{"formula": "In5Mg3", "sg": "I4/mmm", "xc": "r²SCAN", "electrons per atom (filled shells, In 5s)": 1.4, "band centre from the Fermi level (filled shells, In 5s) [eV]": -5.13, "electrons per atom (filled shells, In 5p)": 2.4, "band centre from the Fermi level (filled shells, In 5p) [eV]": -3.26}
{"formula": "Pt3RhSc3", "sg": "R-3", "xc": "r²SCAN", "colour CIELAB (L*)": 76, "colour CIELAB (a*)": 2, "colour CIELAB (b*)": 6, "colour CIELAB (C*)": 6}
{"formula": "NpLi2Br6", "sg": "P-31c", "xc": "HSE06", "calculated least direct gap [eV]": 3.21}
{"formula": "ThPt2Ge2", "sg": "P4/nmm", "xc": "r²SCAN", "colour CIELAB (L*)": 74, "colour CIELAB (a*)": 4, "colour CIELAB (b*)": -2, "colour CIELAB (C*)": 4}
{"formula": "RuBaO4F", "sg": "P-1", "case": "99Ru Mössbauer effect", "xc": "r²SCAN", "isomer shift against Ru metal (Ru) [mm/s]": 0.75, "quadrupole coupling (Ru) [mm/s]": -0.73, "field gradient Vzz (Ru) [×10²¹ V/m²]": -9.44, "field gradient's asymmetry (Ru)": 0.25}
{"formula": "Al3Sc4Si", "sg": "Pmm2", "xc": "r²SCAN", "interband ε2 (3 eV)": 9.1, "interband ε2 (5 eV)": 10}
{"formula": "NH4TlCl4", "sg": "I4_1/a", "xc": "HSE06", "calculated least direct gap [eV]": 3.72, "calculated band gap with spin-orbit coupling [eV]": 3.71, "calculated least direct gap with spin-orbit coupling [eV]": 3.71}
{"formula": "Ga2AgMg3Y3", "sg": "P-62m", "xc": "r²SCAN", "volume [Å³ per atom]": 23}
{"formula": "Mo3W", "sg": "R-3m", "xc": "r²SCAN", "unscreened plasma energy of free electrons [eV]": 8.17, "lowest plasmon [eV]": 10.97, "sunlight absorbed by an opaque piece [%]": 35, "daylight through a 10 nm film [%]": 14, "width of hyperbolic range [eV]": 0.00, "mean interband ε2 from 800 to 2500 nm": 19}
{"formula": "Zr2SbSe2", "sg": "R-3m", "xc": "r2SCAN+rVV10", "formation energy [eV per atom]": -1.2}
{"formula": "kieserite-type ZnSeO4·H2O", "xc": "r²SCAN", "formation energy [eV per atom]": -1.1, "observed": "formation enthalpy -983.07 kJ/mol for ZnSeO4(H2O), or -1.1321 eV/atom (298.15 K, solution calorimetry)"}
{"formula": "Cr5NiO9", "sg": "P-3", "xc": "r2SCAN+U", "electron effective mass [electron masses]": 3.70}
{"formula": "vlodavetsite (Ca2Al(SO4)2ClF2·4H2O)", "xc": "HSE06", "calculated band gap [eV]": 7.3}
{"formula": "AuAg", "sg": "Pmma", "xc": "r²SCAN", "plasma frequency [eV]": 8.20, "rms Fermi velocity [×10⁵ m/s]": 13.5, "resistivity times mean free path [×10⁻¹⁶ Ω m²]": 10.1, "lowest plasma frequency [eV]": 7.89, "highest plasma frequency [eV]": 8.38, "resistivity times mean free path along best axis [×10⁻¹⁶ Ω m²]": 9.73, "observed": "Au0.5Ag0.5 (alloy, Fm-3m): plasma energy 9.02 eV (film, Drude term of a Drude plus two-critical-point model)"}
{"formula": "NbBi4O8Br", "sg": "Pbcn", "xc": "r²SCAN", "formation energy [eV per atom]": -1.7}
{"formula": "GaCu4Sr2Si3", "sg": "P-4m2", "xc": "r²SCAN", "mean Bader basin volume (Sr) [Å³]": 17.2, "mean Bader basin volume (Cu) [Å³]": 16.0, "mean Bader basin volume (Ga) [Å³]": 17.4, "mean Bader basin volume (Si) [Å³]": 19.8}